Calculated properties

Formula & Space group & System & measured & Theory & Remark & Result \\
\hline
Bi2TiAlO6 & No. 225 & - & - & PBEsol & - & volume 11 Å³ per atom \\
ordered Ga0.5Al1.5BP3 & No. 157 & - & - & PBEsol & - & hole mass (harmonic mean over directions) 0.400 m_e \\
InB3N2P2 & Cm & - & - & r²SCAN+D3(BJ) & - & formation energy -0.2 eV per atom \\
AlCu & No. 187 & - & AlCu (C2/m): volume = 14.03 Å³/atom (diffraction) & EAM (force field) & doubtful: it relaxed to a cell whose proportions differ from the given one's by over 8% & volume 14 Å³ per atom \\
Na3TlF6 & No. 225 & - & - & AM05 & - & mean electron effective mass 0.64 electron masses \\
PtSeTe & No. 156 & - & - & PBE+D3(BJ) & - & density of states within about 0.2 eV of the Fermi level 0.331 states/eV per atom; mean Fermi velocity 5.468 10⁵ m/s \\
Pd3Ge & Pm-3m & - & - & PBE & - & bulk modulus 160 GPa \\
WTiS2Se2 & No. 187 & - & - & PBE & - & density of states within about 0.2 eV of the Fermi level 0.208 states/eV per atom \\
cubic BaSnO3 & Pm-3m & - & shear modulus = 99.9 GPa (cubic, ceramic, 298 K, about 95% dense), Young's modulus = 244 GPa (ceramic, 298 K, 95% dense), Poisson's ratio = 0.221 (polycrystal, 95% dense, ultrasonic pulse-echo) & rigid-ion Morse (force field) & - & shear modulus (Hill average) 92.23 GPa; Young's modulus (Hill average) 230.7 GPa; elastic constant C11 267.3 GPa; elastic constant C12 97.52 GPa; elastic constant C44 97.49 GPa; Poisson's ratio (Hill average) 0.251 \\
Mg2PBr & P3m1 & -3.6% biaxial strain in the (0001) plane, other dimensions held & - & PBE & without LO-TO splitting & highest zone-center phonon frequency 353 cm⁻¹ \\
A15 Mo3Ir & - & +0.75% biaxial strain in the (110) plane & - & r2SCAN & - & density 12.86 g/cm³; mean distance to the nearest neighbour 2.561 Å; shortest distance from Ir to its first shell of neighbours 2.769 Å; longest distance from Ir to its first shell of neighbours 2.797 Å; strain normal to the (110) plane -0.728 % \\
In2GaP3 & Imm2 & - & - & r2SCAN & without LO-TO splitting & highest zone-center phonon frequency 366 cm⁻¹ \\
ordered AlAs0.5Sb0.5 & No. 156 & - & - & PBE+D3 & - & lowest optical phonon at the zone centre (negative if imaginary) 56.77 cm⁻¹ \\
h-GaTe & - & - & - & LDA (VWN) & - & density of states within about 0.2 eV of the Fermi level 0.028 states/eV per atom \\
CaGa2P2 & No. 194 & +0.8% biaxial strain in the (0001) plane & - & PBE & - & volume 22 Å³ per atom \\
Ga3NAs2 & No. 156 & - & - & LDA & - & elastic constant C33 191.7 GPa; elastic constant C44 42.09 GPa \\